| compound | space group | case | experiment | method | remark | result |
|---|---|---|---|---|---|---|
| Sn₃MgO₄ | P-1, no. 2 | - | - | DFT-PBEsol | - | formation energy per atom -1.6 eV/atom |
| SnSb₂Te₄ | R-3m, no. 166 | isolated sheet, 1 monolayer | - | rVV10 | - | electron affinity χ 4.5 eV |
| TlAlBr₄ | C2/m, no. 12 | - | - | rev-vdW-DF2 | - | calculated direct gap Eg,dir 2.905 eV |
| SnPtSe₄ | P-3m1, no. 164 | substitutional Cl on the Se site (next to 3 Pt), 1 of 16 replaced | - | PET-MAD-S 1.6 (machine-learned potential) | doubtful: it includes the strain energy of another functional's geometry | ΔE_sub 0.4 eV |
| (100)-oriented Cd₂SSe surface | P4/nmm, no. 129 | t_film = 10.0 Å | - | DFT-PBEsol | - | E_vac − EF 4.6 eV |
| GeSi3 | Amm2 | neutral Ge interstitial, under +0.75% of biaxial strain in the (11-20) plane, 32-atom cell, Ge-rich | - | DFT-PBE | doubtful: it includes the strain energy of another functional's geometry | energy of formation 3.2 eV |
| Si₂N₂O (disilicon dinitride oxide) | Cmc2₁, no. 36 | neutral O vacancy, 30-site supercell, all Δμ = 0 relative to the elemental phases | - | DFT-PBE | - | energy of formation 5.5 eV |
| (110)-oriented WGeSi surface | I4mm, no. 107 | t_film = 6.9 Å | - | PET-OMAD-S (machine-learned potential) | - | E_surf 2.0 J/m2 |
| La₂Pd₂Pt₂Ga₃Al₃ | P-3m1, no. 164 | - | - | revTPSS | - | D(E) averaged from about 0.4 eV below to about 0.4 eV above EF 0.420 states/eV per atom |
| (100)-oriented ferroelectric orthorhombic zirconia surface | - | t_film = 8.0 Å | bulk ZrO2 (P21/c): band gap = 5.5 eV | DFT-PBE | - | calculated E_gap 3.7 eV |
| Zr₄Co₄BiSb₃ | P-43m, no. 215 | neutral native Co interstitial, 24-atom host supercell | - | DFT-PBE | doubtful: the moment doesn't fit the electron count, so bands are partly filled on this k-mesh | net magnetic moment of the simulation cell (spin only) 2.259 μ_B; maximum local spin moment 1.286 μ_B |
| NbWV₂O₈ | Cmm2, no. 35 | neutral W antisite on the vanadium site (site 1 of 2), 24-site supercell, all Δμ = 0 relative to the elemental phases | - | DFT-PBEsol | doubtful | energy of formation 1.6 eV |